Calculated properties

| compound | symmetry | case | method | remark | result | experiment |
|---|---|---|---|---|---|---|
| Cd3S2Se | P3m1 | -0.75% biaxial strain in the (0001) plane | PBE0@PBE | - | theoretical smallest direct gap 2.170 eV | - |
| sodium metaphosphate | R3m, #160 | in the AgPO3 lattice | r2SCAN | - | theoretical band gap 3.3 eV | - |
| ZrTaAlC (zirconium tantalum aluminum carbide) | P63mc, #186 | - | PBE | - | density 8.205 g/cm³; mean distance to the nearest neighbour 2.390 Å | - |
| ordered GeSe0.75Te0.25 | Pm, #6 | - | SCAN | doubtful: it includes the strain energy of another functional's geometry | formation energy -0.1 eV/atom | - |
| Cu2O | Pn-3m | +1% uniaxial strain along [111] | PBEsol | - | volume 13 Å³/atom | unstrained Cu2O (Pn-3m): volume 12.97 Å³/atom (diffraction) |
| bismuth tribromide | P6322, #182 | - | r2SCAN+D3(BJ) | - | lattice constant a 6.929 Å; lattice constant c 6.455 Å; density 5.551 g/cm³; mean distance to the nearest neighbour 2.870 Å; shortest distance from Bi to its first shell of neighbours 2.870 Å; longest distance from Bi to its first shell of neighbours 2.870 Å | BiBr3 (P21/c): density 5720 kg/m³ (298 K) |
| ZrPtS4 (zirconium platinum sulfide) | P2/m, #10 | - | r2SCAN | - | hole mass (harmonic mean over directions) 0.638 m_e | - |
| rutile manganese difluoride | - | - | LDA+U | - | largest spin moment on one atom 4.641 μB | ordered moment 5 μB (rutile, for Mn) |